r²SCAN+rVV10 gives h-BN a volume of 8.8 Å³ per atom. Experimentally, BN (P63/mmc) has a volume of 9.04 Å³/atom (diffraction).
r²SCAN gives In3Te2 (space group R-3m) a density of 6.44 g/cm³, an energy above competing phases of 39 meV/atom, a cohesive energy of 2.69 eV/atom and a states at Fermi level of 0.34 per eV per atom.
the RPA on a reaction (on r²SCAN's orbitals) gives Mn1 Rh3 (space group Pm-3m, No. 221) an energy to give off solid Mn by the RPA of 0.47 eV per Mn atom.
the RPA on a reaction (on r²SCAN's orbitals, with some energies from r²SCAN) predicts that Cr2 Rh3 (space group I4/mmm, No. 139) (reaction: uptake_O2) (remark: from its rivals) has an energy given off on taking up O2 by the RPA of 7.66 eV per molecule.
r²SCAN predicts that Ga3 Hf3 Nb2 (space group P6_3/mcm, No. 193) has a formation energy of -0.54 eV per atom.
r²SCAN gives N3 Ti1 Zr2 (space group Immm, No. 71) a shear modulus of 161.1 GPa and a Young's modulus of 402 GPa.
r²SCAN gives Al2 Mg2 S3 Te2 (space group P-3m1, No. 164) a magnetic moment of 0.00 μB per atom.
r²SCANh predicts that As2 Rb4 S5 (space group Cc, No. 9) has a volume of 33.8 Å³ per atom.